{"formula": "Cs2OsCl6", "sg": "Fm-3m", "xc": "GGA-PBEsol", "cell volume per atom [Å3/atom]": 29.0}
{"formula": "SrLaPd2As2", "sg": "Imm2", "xc": "SevenNet-0 (machine-learned potential)", "cell volume per atom [Å3/atom]": 23.3}
{"formula": "CaSe2O5", "sg": "C2/c", "xc": "MACE-MPA-0 (machine-learned potential)", "cell volume per atom [Å3/atom]": 17.4, "measured": "CaSe2O5 (Pbca): volume = 14.98 Å³/atom (diffraction)"}
{"formula": "AgZn₄", "sg": "C2/m", "xc": "GGA-PBEsol", "cell volume per atom [Å3/atom]": 14.5}
{"formula": "Hf5Zr3In2Bi2", "sg": "Imm2", "xc": "SevenNet-0 (machine-learned potential)", "remark": "doubtful: it relaxed to a cell whose proportions differ from the given one's by over 8%", "cell volume per atom [Å3/atom]": 22.9}
{"formula": "C₂MgSSc₄", "sg": "P6̄m2", "xc": "r2SCAN+D3(BJ)", "cell volume per atom [Å3/atom]": 17.3}
{"formula": "Co₇Ta₆", "sg": "R3̄m", "xc": "MACE-MPA-0 (machine-learned potential)", "cell volume per atom [Å3/atom]": 13.8}
{"formula": "beta-NaFeO2-type InLiS₂", "xc": "GGA-PBEsol", "cell volume per atom [Å3/atom]": 22.5, "measured": "volume = 22.43 Å³/atom (diffraction)"}